DFT results

| compound | space group | system | observed | method | result |
|---|---|---|---|---|---|
| triclinic Rb2In2(Te4O10)(TeO3)2 | P-1, no. 2 | - | - | DFT-r2SCAN | enthalpy of formation -1.4 eV atom⁻¹ |
| orthorhombic Tl2Cu2SnS4 | Ibam, no. 72 | - | a = 5.379, b = 11.268, c = 13.413 Å (175 K, diffraction, on the paper's own axes) | SCAN | lattice constant a 5.241 angstrom; b lattice parameter 11.509 angstrom; length of lattice vector c 13.617 angstrom |
| monoclinic BaSnS2 | P2_1/c, no. 14 | - | a = 6.092, b = 12.162, c = 6.246 Å (monoclinic, P21/c setting, powder XRD, on the paper's own axes) | PBE+D3 | lattice constant a 6.085 angstrom; b lattice parameter 12.079 angstrom; length of lattice vector c 6.226 angstrom; lattice parameter β 96.84 degrees |
| cubic barium (Ba) | Im-3m, no. 229 | - | a = 5.025 Å (293 K) | DFT-PBEsol | lattice constant a 4.881 angstrom |
| zinc-blende GaP | F-43m | - | C44 70.3 GPa (quoted from Yogurtcu et al. 1981) | SCAN | second-order elastic constant C33 145 GPa; second-order elastic constant C44 68.3 GPa; second-order elastic constant C66 68.3 GPa |
| Ba3Zr2S7 | P42/mnm | on the r2SCAN+rVV10 structure | band gap 1.28 eV (single crystal, 295 K, photoluminescence peak) | DD-RSH-CAM with spin-orbit coupling | calculated bandgap 1.9 eV |
| KAg2SbS3 | P-1 | on the r2SCAN structure | - | r²SCAN0 | calculated minimum direct band gap 3.48 eV |
| pyrochlore ytterbium titanate | - | - | bulk modulus 219 GPa (high-pressure X-ray diffraction) | LAK | bulk modulus B0 201 GPa |
| potassium red bronze (KMo3O9) | - | - | - | rVV10 | enthalpy of formation -2.2 eV atom⁻¹ |
| cubic ZnCr2Se4 | Fd-3m, no. 227 | - | a = 10.443 Å (cubic) | DFT-HSE06 | lattice constant a 10.551 angstrom |
| spinel ZnGa2O4 | Fd-3m | - | Young's modulus 227 GPa (polycrystal) | revTPSS | isotropic modulus of rigidity 76.1 GPa; E (polycrystalline average) 201 GPa; Poisson's ratio of a randomly oriented polycrystal 0.319; second-order elastic constant C11 248 GPa; second-order elastic constant C12 153 GPa; second-order elastic constant C13 153 GPa |
| monoclinic AuTeI | P2_1/c, no. 14 | structure relaxed with r2SCAN+rVV10 | optical gap 0.9 eV (approximate value, spectral reflectance) | PBE0 | calculated minimum direct band gap 2.05 eV |